Simulation summary

With WC, we obtain for NaS (Cmce) a mean electron effective mass of 0.57 electron masses.
Calculations on D022 TaPd$_3$ (I4/mmm) (ε$_{biax}$ = +0.5% in the (110) plane) with DFT-r2SCAN yield a volume of 15.3 Å³ per atom. Measurements on unstrained TaPd3 (I4/mmm) find a volume of 15.01 Å³/atom (diffraction).
With DFT-r2SCAN, we obtain for Li$_2$InBiBr$_6$ (R$\bar{3}$) a transverse speed of sound in a polycrystal of 1.324 km/s and an elastic Debye temperature of 136.5 K.
With TM, we obtain for beta-Mg$_2$Si a volume of 20.7 Å³ per atom. Experiment gives it a volume of 21.34 Å³/atom (diffraction).